We ran r²SCAN on Co₂Al₃ [P-3m1] and found that its ΔEf is -0.3 eV per atom.

When LiRhAl₂ [Fm-3m] is calculated with r²SCAN, the G is 66 GPa and the Young modulus is 169 GPa.

When NaLiTeO₄ [P2/c] is calculated with r²SCAN+rVV10, the G is 39 GPa and the Young modulus is 98 GPa.

When K₂CdSnTe₄ [I-42m] is calculated with r²SCAN+rVV10, the atomic volume is 34 Å3/atom.

We ran r²SCAN+U on MoTcF6 [P4/mmm] and found that its atomic volume is 17 Å3/atom.

When TlAgTe [P6₃/mmc] is calculated with GGA-PBE, the ΔEf is -0.2 eV per atom. When TlAgTe (Pnma) is measured, the formation enthalpy is -62.8 kJ/mol, or -0.217 eV/atom (298 K, EMF).

When HfCo₂Be₃ [P6/mmm] is calculated with GGA-PBE, the crystal density is 8.10 g cm⁻³, the formation energy with respect to competing phases is -10 meV/atom, the cohesive energy Ec is 4.94 eV per atom and the DOS(EF) is 0.91 per eV per atom.

We ran GGA-PBEsol on Sr₄GeO₆ [R-3c] (compare: mixture) and found that its V0 (PBEsol) is 14.28 Å3/atom and its formation energy calculated with the PBEsol functional is -2.606 eV per atom.

When CrRuF₇ [P-1] is calculated with r²SCAN+U, the maximum magnetic moment on an individual atom is 2.22 Bohr magnetons, the saturation magnetization is 0.00 T and the FM stabilisation energy against the most favourable competing order is -26 meV per magnetic atom.

When Pt₃Si [Pm-3m] is calculated with r²SCAN, the crystal density is 17.44 g cm⁻³, the formation energy with respect to competing phases is 266 meV/atom, the cohesive energy Ec is 5.74 eV per atom and the DOS(EF) is 0.34 per eV per atom. In experiments on Pt3Si (α, low-temperature, GePt3 type, C2/m), the density is 17.56 g/cm³.

We ran HSE on LuYI₃Cl₃ [C2] and found that its theoretical band-gap energy is 4.2 eV.

When Y₃MgH₄ [P4/mmm] is calculated with r²SCAN, the crystal density is 3.88 g cm⁻³, the formation energy with respect to competing phases is 15 meV/atom, the cohesive energy Ec is 3.54 eV per atom and the DOS(EF) is 0.37 per eV per atom.

We ran r²SCAN on Fe₂NiIrPt [Imm2] and found that its crystal density is 14.13 g cm⁻³, its cohesive energy Ec is 5.53 eV per atom and its DOS(EF) is 0.425 per eV per atom.

When NaC2N3 [Pnma] is calculated with r²SCAN+rVV10, the theoretical smallest direct band-gap energy Eg,dir is 4.85 eV.

We ran DFT (r²SCAN) on rutile iron(II) fluoride [P4₂/mnm] (start: r²SCAN) and found that its starting DFT (r2SCAN) gap for G0W0 is 1.27 eV.

We ran GGA-PBE on Lu₂MgO₄ [Fd-3m] and found that its ΔEf is -3.2 eV per atom.